First-principles data

Compound & Symmetry & Case & Functional & Remark & Result & expt. \\
\hline
TiSi & Cmmm & [010] axis strained uniaxially by +1% & MACE-MPA-0 (machine-learned potential) & without LO-TO splitting & maximum zone-center phonon frequency (no LO-TO splitting) 378 cm⁻¹ & - \\
Nb3TaO8 & Cmmm & - & PBEsol & - & density of states within about 0.4 eV of the Fermi energy 0.474 states/eV per atom & - \\
Pb$_4$SSe$_2$Te & Cm & -0.75% (100) biaxial strain & PBEsol & doubtful: the gap is so narrow that the bands may be inverted & CBM effective mass 0.11 m_e & - \\
Ti5CN4 & I4/m & - & PBEsol & - & theoretical energy gap 0.00 eV & - \\
NiS & F-43m & - & r2SCAN & - & V/N 15.6 A^3/atom & NiS (R3m): volume = 13.96 Å³/atom (diffraction) \\
InBi & P4/nmm & +1.5% biaxial strain in the (001) plane & PET-OMAD-S (machine-learned potential) & - & V/N 29.3 A^3/atom & unstrained InBi (P4/nmm): volume = 29.88 Å³/atom (diffraction) \\
Y$_4$As$_2$Te$_3$ & P-43m & - & PET-MAD-S 1.6 (machine-learned potential) & without LO-TO splitting & maximum zone-center phonon frequency (no LO-TO splitting) 193 cm⁻¹ & - \\
Al$_3$P$_2$As & P3m1 & -3.6% equibiaxial strain in (0001), other strain components zero & GFN1-xTB (tight binding) & - & energy difference ΔE with respect to the unstrained lattice 32.90 meV per atom; average in-plane stress (σ$_{xx}$ + σ$_{yy}$)/2 (tensile > 0) -7.457 GPa & - \\
LiBiV$_2$O$_7$ & C2 & +1.6% uniaxial deformation along [001], cell otherwise fixed & PBEsol & - & directional harmonic mean hole mass ⟨1/m$_h$*⟩⁻¹ 1.351 m_e; energy difference ΔE with respect to the unstrained lattice 0.777 meV per atom; tension-positive uniaxial stress 1.548 GPa & - \\
Ga$_2$AlAs$_3$ & I-4m2 & - & GW (G0W0@PBEsol) & - & theoretical energy gap 1.68 eV & - \\
Ge4Si3 & R3m & -3.6% biaxial strain in the (0001) plane & Tersoff (force field) & - & energy difference ΔE with respect to the unstrained lattice 36.15 meV per atom; average in-plane stress (σ$_{xx}$ + σ$_{yy}$)/2 (tensile > 0) -7.845 GPa & - \\
AuCuSn$_2$ & P-3m1 & -0.8% (10-10) biaxial strain & PBE & - & density of states within about 0.2 eV of the Fermi energy 0.338 states/eV per atom; Fermi velocity averaged over the Fermi surface 11.07 10⁵ m/s; energy difference ΔE with respect to the unstrained lattice 0.699 meV per atom; average in-plane stress (σ$_{xx}$ + σ$_{yy}$)/2 (tensile > 0) -0.725 GPa & - \\
AgIn$_2$ & R3m & [11-20] axis strained uniaxially by +1.5% & revPBE & doubtful: the cells may differ in a second way, such as a distortion that only some of them made, so their differences needn't come from the stated change & density of states within about 0.2 eV of the Fermi energy 0.386 states/eV per atom & - \\
Mo$_4$S$_5$Se$_3$ & Pm & - & PBE+D3(BJ) & - & minimum distance from Se to its nearest neighbors 2.518 angstrom; longest Se bond length in the first coordination shell 2.532 angstrom & - \\
In8P7As & R3 & - & PET-OMat-S (machine-learned potential) & - & heat of formation -0.11 eV per atom & - \\
ScCu$_2$GaO$_4$ & P-3m1 & -1.5% (0001) biaxial strain & MACE-MPA-0 (machine-learned potential) & - & V/N 12.1 A^3/atom & - \\
HfNiTi$_2$Si$_4$ & P4/mmm & - & optB88-vdW & doubtful: it includes the strain energy of another functional's geometry & heat of formation -0.34 eV per atom & - \\
Mg$_2$BVO$_6$ & R3 & - & PET-MAD-S 1.6 (machine-learned potential) & - & C$_{44}$ 47.68 GPa; ν$_H$ 0.266; longitudinal wave speed c$_L$ in a polycrystal 8.072 km/s; S-wave velocity of the polycrystalline material 4.558 km/s; θ$_D$ from elastic constants 712.7 K & - \\
zinc-blende CdS & - & external pressure of 3 GPa & PBE0 & - & theoretical energy gap 2.70 eV & CdS (sphalerite, F-43m) at ambient pressure: band gap = 2.4 eV \\
GeTe & P6$_3$/mmc & - & rev-vdW-DF2 & - & V/N 27.3 A^3/atom & GeTe (Fm-3m): volume = 26.81 Å³/atom (diffraction) \\
Sr$_3$HfTiO$_7$ & I4mm & -1.2% (001) biaxial strain & PBEsol & - & V/N 13.5 A^3/atom & - \\
CuPt-ordered GaAlAs$_2$ & - & [1-100] axis strained uniaxially by +3% & LDA & without LO-TO splitting & maximum zone-center phonon frequency (no LO-TO splitting) 364 cm⁻¹ & - \\
Li$_2$CdSiS$_4$ & I-4 & [001] axis strained uniaxially by -1% & PBE & - & energy difference ΔE with respect to the unstrained lattice 0.189 meV per atom; tension-positive uniaxial stress -0.278 GPa & - \\
Li$_2$ClI & Amm2 & - & rev-vdW-DF2 & doubtful & directional harmonic mean hole mass ⟨1/m$_h$*⟩⁻¹ 0.577 m_e & - \\
AlCoPtNi & Pmmm & [001] axis strained uniaxially by -2% & PBE & - & net magnetic moment μ 0.43 μB per atom & - \\
B1 ZnS & - & - & PBE & doubtful: it includes the strain energy of another functional's geometry & heat of formation -0.47 eV per atom & ZnS (cubic, F-43m): formation enthalpy = -205.2 kJ/mol (298 K) \\
MgCdZn$_4$O$_6$ & Cm & [010] axis strained uniaxially by -1.6% & PBE & - & directional harmonic mean hole mass ⟨1/m$_h$*⟩⁻¹ 0.491 m_e; energy difference ΔE with respect to the unstrained lattice 1.135 meV per atom; tension-positive uniaxial stress -1.751 GPa & - \\
YScTa2Ga4As4 & C222 & +2% uniaxial strain along [100], other dimensions held & PW91 & - & density of states within about 0.4 eV of the Fermi energy 0.446 states/eV per atom & - \\
SrNbRu$_2$Si$_2$ & P4mm & - & MACE-MPA-0 (machine-learned potential) & - & V/N 19.9 A^3/atom & - \\
Sb2Te3 & R-3m & -1.5% biaxial strain in the (0001) plane & LDA & - & V/N 30.9 A^3/atom & unstrained Sb2Te3 (R-3m): volume = 31.24 Å³/atom (diffraction) \\
LuYO$_3$ & P3m1 & fixed LaYO$_3$ cell & SevenNet-l3i5 (machine-learned potential) & without LO-TO splitting & maximum zone-center phonon frequency (no LO-TO splitting) 476 cm⁻¹ & - \\
B2 CoFe & Pm-3m & -2% uniaxial strain along [110] & PBE & - & V/N 11.4 A^3/atom & unstrained CoFe (Pm-3m): volume = 11.66 Å³/atom (diffraction) \\